Computed values

We ran a learned potential, at 300 K with vibrations, on a structure that the potential relaxed and DFT didn't on NiS2 (nickel disulphide) (space group Fd-3m) and found that its mean atomic volume at T = 300 K from a machine-learned force field with lattice vibrations is 16.90 Å³/atom. Experiment gives NiS2 (Pa-3) a volume of 15.24 Å³/atom (135 K, diffraction).
When ZnAl2GeN4 (space group Pmn21) (temperature: 300, grain: 20, mass of: Al, mass: 69.7) is calculated with Boltzmann equation in r2SCAN, with Al's mass set to 69.7, the share of κ_lat due to interband phonon tunnelling at 300 K (r2SCAN, Boltzmann equation, mass substitution on one element) is 0.21 %, the Γ_4ph/Γ_total of heat-carrying phonons at 300 K (r2SCAN, BTE, mass of one element changed) is 3.3 %, the Λ50 at 300 K (phonon BTE, r2SCAN, mass of one element changed) is 547.2 nm, the κL along a at 300 K (BTE, r2SCAN, one element's mass modified) is 90.66 W/mK, the κl,b (300 K, BTE, r2SCAN, mass substitution on one element) is 89.39 W/mK and the c-axis lattice thermal conductivity at 300 K from the Boltzmann transport equation in r2SCAN with the atomic mass of one element altered is 100.00 W/mK.
When NaInSn3Ge2 (space group P21212) (temperature: 300) is calculated with GGA-PBEsol, the phonon thermal conductivity κph in the best heat-conducting direction at 300 K (Boltzmann transport, PBEsol functional) is 1.50 W/mK, the average lattice thermal conductivity of the isotopically pure crystal at 300 K (BTE, PBEsol) is 1.22 W/mK, the 4ph share of the total scattering rate of heat-carrying phonons in a PBEsol phonon BTE calculation at 300 K is 14.1 %, the Λ50 (PBEsol phonon BTE, 300 K) is 67.2 nm, the κL along a at 300 K (PBEsol, phonon BTE) is 1.17 W/mK and the PBEsol phonon thermal conductivity in the b direction at 300 K from Boltzmann transport theory is 1.50 W/mK.
When VBO4 (space group C2221) is calculated with r2SCAN+U, the net magnetization is 0.00 μB/atom.